Computed values

Fe4CoTl5 in No. 123
functional: DFT (PBEsol)
mean atomic volume: 16.5 Å³/atom

Li2LaSbTe3S in No. 6
functional: DFT (PBEsol)
mean atomic volume: 27.1 Å³/atom

LaZr2Sn in Cmcm
functional: GAM
mean atomic volume: 28.5 Å³/atom

VNiSi3 in P2/m
functional: r2SCAN meta-GGA
remark: doubtful
mean atomic volume: 14.2 Å³/atom

RbGdS2 in P63/mmc
functional: DFT (PBEsol)
mean atomic volume: 27.0 Å³/atom
expt.: RbGdS2 (R-3m): volume 27.92 Å³/atom (293 K, diffraction)

Pb2ZnWO6 in I4/m, at 3 GPa
functional: r2SCAN meta-GGA
mean atomic volume: 12.6 Å³/atom

AgH4WNS4 in No. 82
functional: DFT-LDA
mean atomic volume: 15.2 Å³/atom

Sc6CuTeSe in No. 174
functional: r2SCAN+SOC
mean atomic volume: 20.9 Å³/atom

Y8Te3 in No. 166, under 2 GPa pressure
functional: DFT (PBEsol)
mean atomic volume: 29.3 Å³/atom

Fe6Ga2N in No. 123, biaxial ε∥ = +0.8%, (001) plane
functional: r2SCAN meta-GGA
remark: doubtful
mean atomic volume: 11.8 Å³/atom

Nb3MoSe2Te6 in No. 156, under uniaxial strain of -1.5% in the [1-100] direction
functional: r2SCAN+rVV10
mean atomic volume: 25.4 Å³/atom

C10H6As4S4 in Fmmm
functional: HSE06+D3(BJ)
mean atomic volume: 15.9 Å³/atom

Zr3In2Ga in No. 123, under uniaxial strain of -0.75% in the [100] direction
functional: HSE06 hybrid DFT
mean atomic volume: 20.7 Å³/atom

MgZn4SSe4 in R3m, +1.5% biaxial strain in the (10-10) plane
functional: r2SCAN meta-GGA
mean atomic volume: 23.1 Å³/atom

SrPbPBr in No. 25
functional: DFT-LDA
mean atomic volume: 38.1 Å³/atom

FeCo3 in No. 221
functional: PET-OMat-S (machine-learned potential)
mean atomic volume: 11.1 Å³/atom

La2Zn5Sn3 in No. 115
functional: SOGGA
mean atomic volume: 21.7 Å³/atom

Nd2FeCrO6 in No. 123
functional: DFT (PBEsol)
mean atomic volume: 10.8 Å³/atom

ordered HgSe0.6Te0.4 in No. 44
functional: BEEF-vdW
mean atomic volume: 34.4 Å³/atom

BaCoZnAl in No. 160, biaxial ε∥ = +4.5%, (11-20) plane
functional: CHGNet 0.3.0 (machine-learned potential)
mean atomic volume: 24.4 Å³/atom

ZrNi4Zn2Ge in P4/mmm
functional: DFT (PBEsol)
mean atomic volume: 12.8 Å³/atom

Co3Zn2Pb in No. 164
functional: r2SCAN meta-GGA
mean atomic volume: 13.1 Å³/atom

CoAgSn6 in No. 148
functional: AM05
mean atomic volume: 23.5 Å³/atom

Ti2Ag in No. 139, under uniaxial strain of -0.75% in the [100] direction
functional: r2SCAN meta-GGA
mean atomic volume: 17.0 Å³/atom

CoRuNiSi6 in No. 156
functional: MACE-MPA-0 (machine-learned potential)
mean atomic volume: 13.8 Å³/atom

Cd6SnSiNF in No. 216
functional: DFT-LDA
mean atomic volume: 18.8 Å³/atom

HCl in Pm-3m, at 1.5 GPa
functional: rev-vdW-DF2
mean atomic volume: 12.0 Å³/atom
expt.: HCl (Cmc21) at ambient pressure: volume 19.77 Å³/atom (diffraction)

PdPt2Ni4 in No. 12
functional: PET-OMat-S (machine-learned potential)
mean atomic volume: 12.9 Å³/atom

Mg3Ag4Al in No. 139
functional: HSE06 hybrid DFT
mean atomic volume: 17.8 Å³/atom

SnPbSi4CGe5 in No. 146, biaxial ε∥ = +2.4%, (0001) plane
functional: PET-MAD-S 1.6 (machine-learned potential)
mean atomic volume: 22.2 Å³/atom

antiperovskite Ti3InN, biaxial ε∥ = +1.2%, (111) plane
functional: PET-OMat-S+D3(BJ) (machine-learned potential)
mean atomic volume: 14.4 Å³/atom

hexagonal Pd2Ge in P-62m
functional: MACE-MPA-0 (machine-learned potential)
mean atomic volume: 15.5 Å³/atom